[HSE06@PBE] Sn₃ZnO₄ (tin zinc oxide) (Pmm2, orthorhombic), two-dimensional structure, 1 layer thick: calculated smallest direct gap = 3.486 eV
[PBE] Ba₂HfTaO₆ (barium hafnium tantalum oxide) (P4/mmm, tetragonal): formation energy = -3.14 eV atom⁻¹
[r²SCAN+D3(BJ)] Sb2SeTe2 (R3m): unit-cell edge length a = 4.199 Å, lattice parameter c = 30.05 Å
[PBE] HfPtSi (F-43m): calculated maximum bandgap in the neighbourhood of the Fermi energy = 1.275 eV, calculated E_LUMO − E_HOMO = 1.275 eV
[rev-vdW-DF2] Hf3Zr2N5 (R-3m): density of states within about 0.4 eV of the Fermi energy = 0.315 states/eV per atom
[LDA] chalcopyrite-type CuInTe₂, neutral Cu monovacancy, cell size N_atoms = 32: average outward breathing displacement of the defect's nearest neighbours = -0.143 Å, displacement d_max of the most displaced host atom = 0.143 Å
[PBE+D4] LiAuI₄ (lithium gold iodide) (P2₁/c, monoclinic), neutral Li-on-Au antisite defect, 24-atom supercell, referenced to the pure elements (remark: doubtful: it includes the strain energy of another functional's geometry): formation energy E_f = -1.41 eV
[PBE] L12 HfIr₃ (111), 6.8-Å-thick slab: density of states within about 0.2 eV of the Fermi energy = 1.110 states/eV per atom
[WC] C14 ZrMn₂ (remark: doubtful: it includes the strain energy of another functional's geometry): formation energy = -0.23 eV atom⁻¹ [experiment: formation enthalpy = -74.1 kJ/mol, or -0.256 eV/atom (powder, high-temperature direct synthesis calorimetry)]
[PBE] ZrNb₃N₄ (zirconium niobium nitride) (Pm-3m, cubic): calculated density = 7.962 g/cm³, mean nearest-neighbor separation = 2.231 Å, unit-cell edge length a = 4.462 Å, avg. distance from Zr to its 6 NNs = 2.231 Å, avg. distance from Nb to its 6 NNs = 2.231 Å
[PBE] WP₂ (tungsten phosphide) (Cmc2₁, orthorhombic), (010)-oriented surface, 5.6-Å-thick slab: vacuum work function = 5.01 eV
[PET-OMat-S (machine-learned potential)] ordered Sn₁.₅Ge₀.₅SiN₄ (Pm, monoclinic): volume per atom = 13.7 Å³ per atom